Calculated properties

## orthorhombic chromium monoboride
SCAN results
Cr spin moment: 0.63 μB

## CrSb2 in Pnnm
revPBE results
Cr spin moment: 2.73 μB
observed: ordered moment 1.94 μB (for Cr, by neutron diffraction)

## orthorhombic chromium(III) oxychloride (CrOCl) in #59
PBE+U results
Cr spin moment: 2.51 μB

## cubic Cr23C6 (chromium carbide) in #225
optB86b-vdW results
Cr spin moment: 0.00 μB

## bcc chromium
LAK results
Cr spin moment: 2.75 μB
observed: ordered moment 0.4 μB (bcc, for Cr, approximate)

## orthorhombic chromium(II) chloride (CrCl2) in #58
rev-vdW-DF2 results
Cr spin moment: 3.30 μB
observed: ordered moment 3.86 μB (distorted rutile, for Cr)

## magnesiochromite (magnesium chromite)
BLYP results
Cr spin moment: 2.37 μB
observed: ordered moment 2.63 μB (for Cr, 4.2 K)

## hexagonal chromium gallium carbide (Cr2GaC) in #194
optB86b-vdW results
Cr spin moment: 0.52 μB